compound; space group; case; method; remark; result; experiment
CdS; P63mc, no. 186; at the lattice parameters of CdSe; DFT-PBE; -; "polycrystalline shear modulus in the Voigt-Reuss-Hill approximation 18.00 GPa; Young's modulus (Voigt–Reuss–Hill average) 44.25 GPa; elastic modulus C11 53.03 GPa; elastic modulus C12 17.16 GPa; elastic modulus C13 12.14 GPa"; "unstrained CdS (B4 (α-ZnS type), P63mc): C12 52.08 GPa (300 K); unstrained CdS (P63mc): Young's modulus 45 GPa; unstrained CdS (hexagonal, P63mc): shear modulus 15 GPa (293 K, polycrystal average from single-crystal data), C13 47.5 GPa (single crystal, 298 K); unstrained CdS (wurtzite, P63mc): C11 83.1 GPa"
Ga2SeS; R3m, no. 160; -; PET-OMAD-S+D3(BJ) (machine-learned potential); -; heat of formation -0.62 eV atom⁻¹; -
PdCo2Si6; P-3m1; -; DFT (r2SCAN); -; DOS near EF (about ±0.2 eV) 0.244 states/eV per atom; -
Zr2SiGeO8; Pmmm, no. 47; -0.5% (010) biaxial strain; DFT-PBEsol; -; CBM effective mass 0.42 m0; -
Ta3Al5; Pmmm; -; DFT-PBEsol; -; DOS near EF (about ±0.2 eV) 0.509 states/eV per atom; -
Eu5Al5Sn; P-6m2, no. 187; -; PBE+U; -; largest atomic spin magnetic moment 6.760 Bohr magnetons; -
Si3C2Ge; Imm2; -4.5% biaxial strain in the (001) plane; DFT-PBE; -; DOS near EF (about ±0.2 eV) 0.146 states/eV per atom; -
GdPtHgAg; F-43m, no. 216; -; PET-OMat-S (machine-learned potential); -; volume per atom 21.4 Å^3/atom; -
NaAg3Al; P6/mmm, no. 191; -; PET-MAD-S 1.6 (machine-learned potential); without LO-TO splitting; highest Γ-point phonon frequency 302 cm⁻¹; -
IrCoAl2; P4/mmm, no. 123; -1% axial strain in the [110] direction; DFT-PBEsol; -; volume per atom 12.3 Å^3/atom; -
Pd2Ni6GeSi7; Pm, no. 6; -; DFT (LDA); -; DOS near EF (about ±0.4 eV) 0.288 states/eV per atom; -
spinel Y2CdS4; -; -1.5% (001) biaxial strain; DFT (r2SCAN); -; volume per atom 25.1 Å^3/atom; -
TiO2; Pbcn; on the lattice of SnO2; DFT-PBE; -; orientationally averaged effective hole mass (harmonic average) 1.577 m0; unstrained TiO2 (anatase, I41/amd): hole mass 0.8 m_e (298 K)
Mn3TlTe3; P63/m, no. 176; -; hybrid DFT (HSE06); -; largest atomic spin magnetic moment 1.677 Bohr magnetons; -
BaLaFe2O6; Fm-3m, no. 225; ε = -3% along [111], all other strain components zero; WC; -; magnetic moment per atom 0.65 μB/atom; -
trigonal Se; P3221; -; MACE-MPA-0+D3(BJ) (machine-learned potential); doubtful: it relaxed to a cell whose proportions differ from the given one's by over 8%; volume per atom 28.7 Å^3/atom; volume 26.10 Å³/atom (diffraction)